With hybrid DFT (HSE06), we obtain for trigonal LaScCN2O2 (P3m1) (cell parameters taken from LaYCN2O2) a mean distance to the nearest neighbour of 1.776 Å and a mean distance from the Sc site to its 4 nearest neighbours of 2.213 Å.

With DFT (PBEsol), we obtain for half-Heusler TiIrAs (remark: without LO-TO splitting) a highest zone-center phonon of 254 cm-1.

With r²SCAN+rVV10, we obtain for cristobalite-type AlPO4 (I-4) (-1% biaxial strain in the (001) plane) a volume of 14.6 Å³/atom. Experimentally, unstrained AlPO4 (P3221) has a volume of 12.88 Å³/atom (298 K, diffraction).

Calculations on Sc2Au2ZnCu (I4/mmm) with DFT (r2SCAN) (remark: without LO-TO splitting) yield a highest zone-center phonon of 260 cm-1.

Calculations on trigonal Sr2PbS3 (P-3m1) with r²SCAN+SOC yield a calculated smallest direct gap of 2.034 eV.

Calculations on rhombohedral LiAuH2 (R-3m) (-1% [11-20] uniaxial strain) with DFT (LDA) yield a volume of 9.7 Å³/atom.

With BLYP, we obtain for trigonal MgCO3 (P321) a calculated band gap of 5.04 eV.

Calculations on trigonal Al6N2P3As (P3m1) (cell parameters taken from Ga6N2P3As) with r²SCAN+rVV10 (remark: doubtful: the gap is so narrow that the bands may be crossed or inverted) yield a calculated band gap of 0.05 eV.

With r²SCAN+rVV10, we obtain for monoclinic FeGa2S4 (C2/m) (remark: doubtful: a missing or small moment may come from starting with too little spin, or none) a formation energy of -0.74 eV/atom.

With PET-MAD-S 1.6 (machine-learned potential), we obtain for monoclinic SnSi2Ge2 (Cm) a volume of 23.9 Å³/atom.

With DFT (PBEsol), we obtain for trigonal Hf2SnO6 (P-31m) a highest zone-centre vibration of the computed cell of 700.5 cm⁻¹.

With DFT (PBEsol), we obtain for tetragonal LaMg2Cu2 (I4/mmm) (remark: without LO-TO splitting) a highest zone-center phonon of 308 cm-1.

With rigid-ion Morse (force field), we obtain for rutile SnO2 (P42/mnm) (-3% uniaxial strain along [110]) a volume of 11.7 Å³/atom. Experiment gives unstrained SnO2 (P42/mnm) a volume of 11.92 Å³/atom (diffraction).

With DFT (PBEsol), we obtain for rhombohedral RbBe2BO3F2 (R32) a lowest optical phonon at the zone centre (negative if imaginary) of 72.87 cm⁻¹, a mean lattice thermal conductivity at 300 K of 3.378 W/(m K), a lattice thermal conductivity across the c axis at 300 K of 4.559 W/(m K), a lattice thermal conductivity along the c axis at 300 K of 1.016 W/(m K) and a mean lattice thermal conductivity at 300 K with a single isotope of each element of 3.402 W/(m K).

Calculations on rhombohedral ZrSHCl (R3m) with DFT (LDA) yield an electron effective mass of 0.83 m_e.

Calculations on orthorhombic WAlS4 (Cmmm) with DFT (r2SCAN) yield a density of states within about 0.4 eV of the Fermi level of 0.506 states/eV per atom.

Calculations on rhombohedral Mo2Cr3Fe (R-3m) (at 4 GPa) with DFT (LDA) yield a density of states within about 0.2 eV of the Fermi level of 1.392 states/eV per atom.

Calculations on In2BiP (P-4m2) with DFT (PBEsol) yield a bulk modulus of 47 GPa.

With HISS, we obtain for tetragonal Ti5Ru3 (P4/mmm) a density of states within about 0.2 eV of the Fermi level of 0.490 states/eV per atom.

With hybrid DFT (HSE06), we obtain for trigonal InMnGaF6 (P312) (+3% (0001) biaxial strain, out-of-plane dimension fixed) (remark: doubtful: two programs disagree under PBEsol) a mean distance to the nearest neighbour of 2.057 Å and a shortest distance from F to its first shell of neighbours of 1.920 Å.

Calculations on monoclinic Sr6CuN (C2/m) with PET-MAD-S 1.6 (machine-learned potential) yield a volume of 39.1 Å³/atom.

Calculations on tetragonal ScTa3Nb4 (P4/mmm) with DFT (PBEsol) yield a density of states within about 0.2 eV of the Fermi level of 1.520 states/eV per atom.

With r²SCAN+rVV10, we obtain for tetragonal FePd2Cu (P4/mmm) (uniaxial ε_[001] = +1.5%, ε⊥ = 0) a density of states within about 0.2 eV of the Fermi level of 0.566 states/eV per atom, a mean Fermi velocity of 5.153 10⁵ m/s, a spin polarisation near the Fermi level of -54.62 %, a largest spin moment on one atom of 3.360 μB, an energy relative to the unstrained cell of 1.868 meV/atom and a uniaxial stress, positive in tension of 3.040 GPa.

With HSE03, we obtain for BiSbTe2S (P2/m) a calculated smallest direct gap of 0.480 eV.

With DFT (r2SCAN), we obtain for stannite Cu2HgSnTe4 ((001)-plane biaxial strain: +1.5%) (remark: without LO-TO splitting) a highest zone-center phonon of 183 cm-1.

With DFT (PBEsol), we obtain for rhombohedral Sn4SiGe5 (R3m) a formation energy of 0.06 eV/atom.

Calculations on tetragonal ScAu2Sb (I4/mmm) with PET-MAD-S 1.6 (machine-learned potential) yield a bulk modulus of 107 GPa.

With hybrid DFT (HSE06), we obtain for orthorhombic Ca3SeC3 (Cmmm) a longest distance from Se to its first shell of neighbours of 2.987 Å.

Calculations on tetragonal CsNaMgSe2 (I-4m2) with AM05 yield a median energy of the optical transitions of 5.578 eV.

With DFT (LDA), we obtain for trigonal WPt3S8 (P-3m1) (remark: doubtful: it relaxed to a cell whose proportions differ from the given one's by over 8%) a formation energy of -0.54 eV/atom.

Calculations on tetragonal PtCu3Al4 (P4/mmm) with MACE-MPA-0 (machine-learned potential) yield a lowest optical phonon at the zone centre (negative if imaginary) of 70.30 cm⁻¹.

Calculations on triclinic CsVSSe2 (P-1) with DFT (PBEsol) yield a volume of 28.0 Å³/atom.